First-principles data

According to r2SCAN meta-GGA, trigonal ZrIn₇Lu₂₇N₃₅(011̄2) surface (space group P3) has a surface energy of 1.96 J/m2.
According to r2SCAN meta-GGA, orthorhombic Au₃Y (space group Pmmn) has a net moment of 0.00 μB/atom.
According to RPBE, tetragonal InIr₂La₂(2 0 1) surface (space group P4/mbm) has an adsorption energy of N by RPBE of -0.10 eV.
At the r2SCAN meta-GGA level, orthorhombic manganese silicon nitride (space group Pna2₁) shows a shear modulus of 97 GPa and a Young's modulus of 249 GPa.
At the r2SCAN meta-GGA level, Na2TiO3 (space group Cc) shows a density of 2.68 g/cm³, an energy above competing phases of 74 meV/atom and a cohesive energy of 5.15 eV/atom. Experimentally, Na2TiO3 (phase not stated) has a density of 3.19 g/cm³.
At the HSE06+D3 level, hexagonal AlGaTe₂ (space group P6₃mc) shows an energy of formation of -0.40 eV/atom.
At the r2SCAN meta-GGA level, rhombohedral CuGeAsS (space group R3m) shows a net moment of 0.00 μB/atom.
At the r2SCAN meta-GGA level, Ti2Be17 (space group R-3m) shows an energy of formation of -0.21 eV/atom.
At the G0W0 with spin-orbit coupling level, cubic Al₃InP₄ (space group P4̄3m) shows a calculated band gap of 2.64 eV.
According to r2SCAN meta-GGA, trigonal Ti₄Cr₂In₂N₅ (space group P3̄m1) has a net moment of 0.00 μB/atom.
According to r2SCAN meta-GGA, SrCaCdF6 (space group P4/nmm) has a volume of 14.2 Å³/atom.
According to r2SCAN meta-GGA, X2-yttrium monosilicate (space group C2/c) has a shear modulus of 63 GPa and a Young's modulus of 155 GPa. As measured, Y2SiO5 (C2/c) has a shear modulus of 47 GPa (X2, ceramic) and a Young's modulus of 123 GPa (X2, ceramic).
According to r2SCAN meta-GGA, interstitial He in RbBaHf6N9 (space group Imm2) has a binding energy of one added He atom of -0.14 eV, a volume that one added He atom takes up of 0.5 Å³ and a change of the cell's net moment with one He atom added of 0.00 μB.
At the r2SCAN meta-GGA level, tetragonal La₃Ba₂As₂S₃ (space group I4/mmm) shows a surface energy of the lowest termination of the easiest face of 0.30 J/m² and a work function of the lowest termination of the easiest face of 1.52 eV.
According to HSE06 hybrid DFT, monoclinic FeCa₃O₄ (space group Cm) has a calculated least direct gap of 3.16 eV.
At the r2SCAN meta-GGA level, monoclinic Re₅In₃Rb₂O₂₀ (space group C2/c) shows a bulk modulus of 21 GPa.
At the r2SCAN meta-GGA level, Fe6Ge2N (space group I4/mmm) shows a largest atomic moment of 2.57 μB, a magnetisation of 0.00 T, a size of the spin polarisation at Fermi level of 0.00 % and a lead of parallel spins over the best other order of -67 meV per magnetic atom.
According to G0W0 with spin-orbit coupling, tetragonal WBe₃N₄ (space group I4̄2m) has a calculated band gap of 4.57 eV.
According to r2SCAN+rVV10, tetragonal Ru₂Ca₂BaO₇ (space group P4₂/mnm) has a shear modulus of 70 GPa and a Young's modulus of 184 GPa.
According to r2SCAN+D4, rhombohedral germanium monoselenide (space group R3̄m) has a bulk modulus of 31 GPa. In the lab, GeSe (Pnma) shows a bulk modulus of 37.9 GPa.
At the r2SCAN+U level, triclinic V₈Nb₇AsO₃₂ (space group P1) shows an energy of formation of -2.69 eV/atom.
At the RPBE level, tetragonal Tl₅Pd₁₉(1 1 6) surface (space group P4/mmm) shows an adsorption energy of H by RPBE of -0.47 eV, an adsorption energy of OH by RPBE of 0.76 eV and an adsorption energy of H less that of OH by RPBE of -1.24 eV.
According to r2SCAN+rVV10, Cs2NiC2 (space group P-3m1) has a volume of 26.7 Å³/atom.
According to HSE06 hybrid DFT, trigonal ZnMg₃Te₄ (space group P3m1) has a calculated band gap of 1.13 eV.